Calculations on calcium molybdenum oxide (Ca2Mo3O8) (P-1, #2) with HSE06, on the structure from r²SCAN+U yield an electronic contribution to the dielectric constant of 4.56. Calculations on lithium vanadium oxide (Li4V7O12) (P21, #4) with HSE06, on the structure from r²SCAN+U yield an electronic contribution to the dielectric constant of 5.91. With hybrid DFT (HSE06), we obtain for TaNbO5 (Pnma) an electronic contribution to the dielectric constant of 3.72, a lowest zone-centre optical mode frequency of 21 cm-1 and a highest zone-centre vibrational frequency including the LO shift of 1042 cm-1. With PBE0, we obtain for samarium aluminate (Pnma, #62) an electronic contribution to the dielectric constant of 3.91, a lowest zone-centre optical mode frequency of 90 cm-1 and a highest zone-centre vibrational frequency including the LO shift of 760 cm-1. Calculations on cadmium zinc oxide (CdZn3O4) (P3m1, #156) with r²SCANh yield an electronic contribution to the dielectric constant of 4.45, a lowest zone-centre optical mode frequency of 46 cm-1 and a highest zone-centre vibrational frequency including the LO shift of 596 cm-1. With B3LYP, we obtain for lead titanium oxide (PbTi2O6) (P-31m, #162) an electronic contribution to the dielectric constant of 6.13, a lowest zone-centre optical mode frequency of -37 cm-1 and a highest zone-centre vibrational frequency including the LO shift of 723 cm-1. Calculations on barium aluminum antimonide (Ba3Al2Sb4) (Pnma, #62) with HSEsol yield an electronic contribution to the dielectric constant of 10.14, a lowest zone-centre optical mode frequency of 33 cm-1 and a highest zone-centre vibrational frequency including the LO shift of 330 cm-1. Calculations on Ba2La4CuPtO10 (Cmmm) with HSE06, on the structure from r²SCAN+U yield an electronic contribution to the dielectric constant of 4.65. Experimentally, ZnGa2O4 (Fd-3m) has an electronic permittivity of 3.78 (single crystal, infrared ellipsometry). With r²SCANh, we obtain for spinel ZnGa2O4 (Fd-3m) an electronic contribution to the dielectric constant of 3.67, a lowest zone-centre optical mode frequency of 136 cm-1 and a highest zone-centre vibrational frequency including the LO shift of 725 cm-1. Calculations on C-type aluminum metaphosphate with DFT (r2SCAN) yield an electronic contribution to the dielectric constant of 2.54, a lowest zone-centre optical mode frequency of 62 cm-1, a highest zone-centre vibrational frequency including the LO shift of 1358 cm-1 and a mean wavenumber of the polar vibrational modes of 468 cm-1. Experimentally, MgO (Fm-3m) has an electronic permittivity of 2.95 (table mostly at 300 K). Calculations on CsCl-type magnesium oxide with PBE0 yield an electronic contribution to the dielectric constant of 3.35, a lowest zone-centre optical mode frequency of 122 cm-1 and a highest zone-centre vibrational frequency including the LO shift of 639 cm-1. With r²SCANh, we obtain for CuNbN2 (R-3m) an electronic contribution to the dielectric constant of 13.20, a lowest zone-centre optical mode frequency of -25 cm-1 and a highest zone-centre vibrational frequency including the LO shift of 790 cm-1. With HSE06, on the structure from r²SCAN+U, we obtain for Ni2FeSbO6 (R3) an electronic contribution to the dielectric constant of 4.70. With DFT (r2SCAN), we obtain for sodium indium selenide (NaInSe2) (Fd-3m, #227) an electronic contribution to the dielectric constant of 6.66. With HSE06, on the structure from r²SCAN+U, we obtain for alpha-CoV2O6 (C2/m) an electronic contribution to the dielectric constant of 5.04. Calculations on lead titanium oxide (Pb3TiO5) (Pmmn, #59) with DFT (r2SCAN) yield an electronic contribution to the dielectric constant of 5.68, a lowest zone-centre optical mode frequency of 27 cm-1 and a highest zone-centre vibrational frequency including the LO shift of 848 cm-1. With DFT (r2SCAN), we obtain for alpha-magnesium orthogermanate an electronic contribution to the dielectric constant of 3.00, a minimum optical vibrational frequency of 79 cm-1, a highest zone-centre vibrational frequency including the LO shift of 869 cm-1 and a Pekar factor 1/ε∞ − 1/ε_0 of 0.200. Calculations on thallium tantalum oxide (Tl3TaO4) (P63, #173) with DFT (r2SCAN) yield an electronic contribution to the dielectric constant of 3.76, a lowest zone-centre optical mode frequency of 23 cm-1 and a highest zone-centre vibrational frequency including the LO shift of 831 cm-1. Calculations on germanium monoxide (P212121, #19) with r²SCANh yield an electronic contribution to the dielectric constant of 5.99, a lowest zone-centre optical mode frequency of 39 cm-1 and a highest zone-centre vibrational frequency including the LO shift of 680 cm-1. Calculations on Cu2Ga2Se3S (C2, #5) with DFT (r2SCAN) yield an electronic contribution to the dielectric constant of 8.91, a lowest zone-centre optical mode frequency of 67 cm-1, a highest zone-centre vibrational frequency including the LO shift of 349 cm-1 and a mean wavenumber of the polar vibrational modes of 230 cm-1. With DFT (r2SCAN), we obtain for Mg2GaSbN4 (Pc, #7) an electronic contribution to the dielectric constant of 5.08, a lowest zone-centre optical mode frequency of 129 cm-1, a highest zone-centre vibrational frequency including the LO shift of 764 cm-1 and a mean wavenumber of the polar vibrational modes of 515 cm-1. With HSEsol, we obtain for Cu2Ga2Te3Se (C2, #5) an electronic contribution to the dielectric constant of 9.32, a lowest zone-centre optical mode frequency of 61 cm-1 and a highest zone-centre vibrational frequency including the LO shift of 248 cm-1. Calculations on cubic tin tungstate with DFT (r2SCAN) yield an electronic contribution to the dielectric constant of 4.01, a minimum optical vibrational frequency of 49 cm-1 and a highest zone-centre vibrational frequency including the LO shift of 973 cm-1. With r²SCANh, we obtain for magnesium zinc titanium oxide (MgZnTi2O6) (R3, #146) an electronic contribution to the dielectric constant of 4.57, a lowest zone-centre optical mode frequency of 153 cm-1 and a highest zone-centre vibrational frequency including the LO shift of 809 cm-1.